molybdenum ruthenium iridium oxide (MoRuIrO6) [P3m1, trigonal], biaxial ε∥ = -0.5%, (0001) plane by revTPSS → total magnetic moment per atom 0.21 Bohr magnetons per atom
CaEu3Sn8 intermetallic [P-3m1, trigonal] by PBEsol+SOC → total magnetic moment per atom 1.73 Bohr magnetons per atom
FeAu2Cu intermetallic [P4/mmm, tetragonal] by PBEsol → total magnetic moment per atom 0.73 Bohr magnetons per atom
potassium chromium oxide (KCrO2) [Cmcm, orthorhombic] by r²SCAN → total magnetic moment per atom 0.00 Bohr magnetons per atom
gadolinium scandium oxide (Gd3ScO) [Pm-3m, cubic] by PBEsol+SOC (remark: not the ground state) → total magnetic moment per atom 4.29 Bohr magnetons per atom
CeTeCl [P4/nmm, tetragonal] by PBEsol → total magnetic moment per atom 0.33 Bohr magnetons per atom
CoNiFe intermetallic [Imm2, orthorhombic] by PBEsol → total magnetic moment per atom 1.58 Bohr magnetons per atom [experimental value: Fe0.333Co0.333Ni0.333 (alloy, Fm-3m): saturation moment per atom 1.702 μB (5 K, SQUID magnetometry)]
CoRh2Pt intermetallic [I-4m2, tetragonal] by LDA → total magnetic moment per atom 0.46 Bohr magnetons per atom
hafnium vanadium iodide (HfVI6) [C2/m, monoclinic], biaxial ε∥ = +0.75%, (0001) plane by r2SCAN+D3(BJ) → total magnetic moment per atom 0.00 Bohr magnetons per atom
NbMo2In9 intermetallic [Fmmm, orthorhombic] by r2SCAN+D3(BJ)-ATM → total magnetic moment per atom 0.15 Bohr magnetons per atom
MgTaCo2 intermetallic [P4/mmm, tetragonal], biaxial ε∥ = -0.8%, (001) plane by r²SCAN → total magnetic moment per atom 0.32 Bohr magnetons per atom
rhenium titanium molybdenum sulfide (ReTiMoS6) [P3m1, trigonal] by HSE06+D3(BJ) (remark: doubtful: the cell isn't fully relaxed) → total magnetic moment per atom 0.06 Bohr magnetons per atom
FePd2Al3 intermetallic [P-3m1, trigonal] by PBEsol (remark: not the ground state) → total magnetic moment per atom 0.20 Bohr magnetons per atom
MnSnNi10 intermetallic [C2/m, monoclinic] by r²SCAN → total magnetic moment per atom 0.76 Bohr magnetons per atom
IrPdO4 [Cmmm] by BLYP → total magnetic moment per atom 0.04 Bohr magnetons per atom
Mn2CoIn intermetallic [F-43m, cubic], biaxial ε∥ = -1%, (111) plane by LDA (remark: not the ground state) → total magnetic moment per atom 1.92 Bohr magnetons per atom [experimental value: unstrained Mn2CoIn (F-43m): saturation moment per atom 0.475 μB (polycrystal, 5 K, SQUID)]
CrO2 [Fm-3m], on the lattice of WO2 by HSE06 → total magnetic moment per atom 0.67 Bohr magnetons per atom [experimental value: unstrained CrO2 (rutile, P42/mnm): saturation moment per atom 0.67 μB (magnetization)]
vanadium chloride (VCl2) [C2/m, monoclinic], strained +1.5% in shear between [010] and [001] by rVV10 → total magnetic moment per atom 0.00 Bohr magnetons per atom
VNi2Sn intermetallic [Fm-3m, cubic], lattice fixed to that of NbNi2Sn by LDA → total magnetic moment per atom 0.14 Bohr magnetons per atom
CuFe2IO6 [R3, rhombohedral] by HISS → total magnetic moment per atom 0.00 Bohr magnetons per atom
magnesium manganese mercury sulfide (Mg3Mn2HgS6) [P3m1, trigonal] by optB86b-vdW (remark: not the ground state) → total magnetic moment per atom 0.83 Bohr magnetons per atom
ScCo2Sn [Fm-3m], at 20 GPa by LDA → total magnetic moment per atom 0.23 Bohr magnetons per atom [experimental value: ScCo2Sn (Fm-3m) at ambient pressure: saturation moment per atom 0.255 μB (at 4.2 or 5 K)]
Ba2IrNi intermetallic [R3m, rhombohedral] by LDA → total magnetic moment per atom 0.00 Bohr magnetons per atom
CoPt8 [I4/mmm], +1.5% biaxial strain in the (001) plane by TM → total magnetic moment per atom 0.41 Bohr magnetons per atom